DFT results

MgY2O4 (space group Cmce, orthorhombic) | SevenNet-0+D3(BJ) (machine-learned potential) | volume: 12.4 Å³/atom
Ge2ZrSnO6 (space group P4/mmm) | WC | volume: 13.5 Å³/atom
C6Al2Cl10N2S4 (space group P-1, triclinic), at 1 GPa | DFT (LDA) | volume: 19.0 Å³/atom; vs experiment: C6Al2Cl10N2S4 (P-1) at ambient pressure: volume = 22.63 Å³/atom (293 K, diffraction)
Mg6MnO8 (space group Fm-3m), -0.5% uniaxial strain along [001] | BEEF-vdW | volume: 10.1 Å³/atom
Cd4SeSPo2 (space group Fmm2) | DFT (r2SCAN) | volume: 32.4 Å³/atom
NaAgBaFeV2O8 (space group P3m1, trigonal), +2% biaxial strain in the (0001) plane | hybrid DFT (HSE06) | volume: 13.5 Å³/atom
YRu (space group Pm-3m, cubic), -2.25% uniaxial strain along [111] | AM05 | volume: 18.8 Å³/atom
IrRh2Fe3Cu2 (space group Fmmm, orthorhombic) | MACE-MPA-0 (machine-learned potential) | volume: 13.2 Å³/atom
MnAu5 (space group Pmmn, orthorhombic), spins ferromagnetic | DFT (r2SCAN) | volume: 17.2 Å³/atom
Ca6IrO (space group P-31m, trigonal) | SevenNet-l3i5 (machine-learned potential) | volume: 33.0 Å³/atom
Ca2Al3Ga5 (space group Amm2), +2% biaxial strain in the (010) plane | DFT (r2SCAN) | volume: 21.0 Å³/atom
Cs2NaYbI6 (space group Fm-3m, cubic) | DFT (r2SCAN) | volume: 45.1 Å³/atom
ordered Ta0.25Nb0.75B (space group Pm-3m, cubic), -0.8% uniaxial strain along [110] | PET-MAD-S 1.6 (machine-learned potential) | volume: 12.3 Å³/atom
RuCo3Ni3 (space group R3m, rhombohedral) | SevenNet-0 (machine-learned potential) | volume: 11.4 Å³/atom
Zr3MoRu2Si3 (space group Amm2), -1% uniaxial strain along [001] | DFT (r2SCAN) | volume: 16.0 Å³/atom
Fe5Si (space group P-62m, hexagonal) | PET-OMat-S (machine-learned potential) | volume: 10.7 Å³/atom